First-principles data

PBE+D3(BJ) gives orthorhombic silver difluoride a unit cell dimension a of 5.257 Å, a b-axis lattice constant of 5.679 Å, a unit cell dimension c of 5.806 Å, a density ρ of 5.589 g cm⁻³, an average nearest-neighbor distance ⟨dNN⟩ of 2.102 Å and a smallest separation between any silver atom and another atom of 2.102 Å. When it is measured, a = 5.073, b = 5.529, c = 5.813 Å (diffraction, on the paper's own axes) and the density is 5.942 g/cm³ (293 K).